Computed values

Crystal, Space group, Case, Method, Remark, top zone-centre optical mode [1/cm], measured
Sc4HfTiCo6, "I4/mmm, no. 139", -, r2SCAN meta-GGA, doubtful; without LO-TO splitting, 295, -
hcp aluminum, -, "+3.6% shear, axes [1-100] and [0001]", r2SCAN meta-GGA, without LO-TO splitting, 341, -
Rb2NaP, P63/mmc, -0.75% biaxial strain in the (0001) plane, PET-OMAD-S (machine-learned potential), without LO-TO splitting, 176, -
AlGa3P2Sb2, "C2, no. 5", -1% biaxial strain parallel to (100), r2SCAN meta-GGA, without LO-TO splitting, 428, -
β-molybdenum monoboride, "Cmcm, no. 63", +1.6% biaxial strain parallel to (001), HSE06 hybrid DFT, without LO-TO splitting, 714, -
zinc-blende indium phosphide, -, -2% biaxial strain parallel to (110), CHGNet 0.3.0 (machine-learned potential), without LO-TO splitting, 218, "unstrained InP (zinc blende, F-43m): highest zone-centre phonon = 305 cm⁻¹ (single crystal, 300 K, Raman scattering)"
Cu2ZnPbS4, "I-42m, no. 121", -, PET-OMAD-S (machine-learned potential), without LO-TO splitting, 310, -
BaCu2GeS4, "P3121, no. 152", 3 GPa, r2SCAN meta-GGA, without LO-TO splitting, 409, -
Y2Co2Cu, "Immm, no. 71", -, PET-OMat-S (machine-learned potential), without LO-TO splitting, 209, -
Na2KPS4, "I-42m, no. 121", -, r2SCAN meta-GGA, without LO-TO splitting, 536, -
1T-niobium diselenide, -, -, BEEF-vdW, without LO-TO splitting, 297, -
HfCu4Au, "F-43m, no. 216", -, DFT (PBEsol), without LO-TO splitting, 346, -
Mn2NiPt9, "P-3m1, no. 164", -, PET-OMat-S (machine-learned potential), without LO-TO splitting, 202, -
Sn3TaC, "Pm-3m, no. 221", -, LDA+SOC, without LO-TO splitting, 402, -
NbZrTa2Ge2, "I4mm, no. 107", -, r2SCAN meta-GGA, without LO-TO splitting, 257, -
gallium(II) sulfide, "R-3m, no. 166", -1.5% uniaxial strain parallel to [0001], r2SCAN+D3(BJ), without LO-TO splitting, 369, "GaS (3R rhombohedral R-3m): highest zone-centre phonon = 362 cm⁻¹ (film, Raman)"